Calculated properties

crystal, space group, case, method, remark, volume per atom [Å^3/atom], experiment
C7H6N4S, No. 2, at p = 1.5 GPa, r²SCAN+D3(BJ), -, 9.7, "C7H6N4S (P-1) at ambient pressure: volume 11.13 Å³/atom (100 K, diffraction)"
MnPtS2, R-3m, -, PET-OMat-S (machine-learned potential), -, 15.9, -
NbWGe2Si2, C2/m, -1.6% biaxial strain in the (001) plane, PET-MAD-S 1.6 (machine-learned potential), -, 14.4, -
Ni3Cu, No. 25, -, EAM (force field), -, 11.2, -
BaRhO6Br, No. 149, -, DFT (r2SCAN), -, 14.6, -
C20H46N2O2Zn2, No. 2, -, HSE06+D3, -, 8.2, "volume 8.55 Å³/atom (100 K, diffraction)"
Si3N, No. 65, at p = 1.5 GPa, vdW-DF2, -, 27.8, -
Ga4AlInN6, No. 146, -, DFT (r2SCAN), -, 11.9, -
1T-NbS2, P-3m1, -1% uniaxial strain along [0001], GFN1-xTB (tight binding), doubtful: it relaxed to a cell whose proportions differ from the given one's by over 8%, 15.3, -
Y2BiO2, No. 139, -, DFT (PBEsol), -, 19.6, -
RhPtAgAl, No. 216, at p = 10 GPa, r²SCAN+SOC, -, 14.4, -
CaIrIn, No. 62, -, DFT (r2SCAN), -, 21.8, -
C10H6B2F4N4, C2/m, at 6 GPa, rVV10, -, 8.6, "C10H6B2F4N4 (C2/m) at ambient pressure: volume 11.02 Å³/atom (295 K, diffraction)"
W2NiPt, No. 139, -, DFT (PBEsol), -, 14.1, -
BaTa2S6, C2/m, -, PET-OMat-S (machine-learned potential), -, 27.6, -
Co3Cu3Bi2, No. 38, -, DFT (PBEsol), -, 14.7, -
Sc9Al3O2, No. 164, -3.6% strain applied along the [11-20] axis, MACE-MPA-0 (machine-learned potential), -, 18.1, -
NiAg8In5, No. 38, -, DFT (r2SCAN), -, 18.6, -
MoSi7C8, No. 156, -, DFT (PBEsol), -, 10.7, -
Cd4ZnHgSe5Te, Cm, -1.5% uniaxial strain along [001], DFT (PBEsol), -, 28.1, -
AgCuAu2Sn2, No. 71, +2% strain applied along the [100] axis, DFT (r2SCAN), -, 19.3, -
Ga2Sc4N3P3, No. 156, -, hybrid DFT (HSE06), -, 18.0, -
Cd5HgS3Te3, No. 8, under biaxial strain of +1.6% in the (001) plane, DFT (r2SCAN), -, 30.5, -
Zn2Bi2O7, No. 12, -, DFT (PBEsol), -, 14.5, -
ZrNi2Si2, I4/mmm, -2% biaxial strain in the (100) plane, DFT (r2SCAN), -, 13.3, unstrained ZrNi2Si2 (I4/mmm): volume 13.61 Å³/atom (diffraction)
Pt2Pd8MgInGe2, No. 139, under biaxial strain of +3.6% in the (001) plane, SevenNet-l3i5 (machine-learned potential), -, 16.8, -
Ta7Cu6, No. 166, -, PET-OMAD-S (machine-learned potential), -, 14.6, -
PbSnTeSe, Pmm2, -1% uniaxial strain along [100], hybrid DFT (HSE06), -, 31.4, -
Ti8Pt, No. 139, -, r²SCAN+D3(BJ)-ATM, -, 16.4, -
zircon-type LaVO4, -, -, hybrid DFT (HSE06), -, 15.1, LaVO4 (P21/c): volume 13.91 Å³/atom (diffraction)
Cs2MgPb, No. 63, -, MACE-MPA-0 (machine-learned potential), -, 49.5, -
Ti2WPt3, P3m1, at 9 GPa, EAM (force field), -, 15.4, -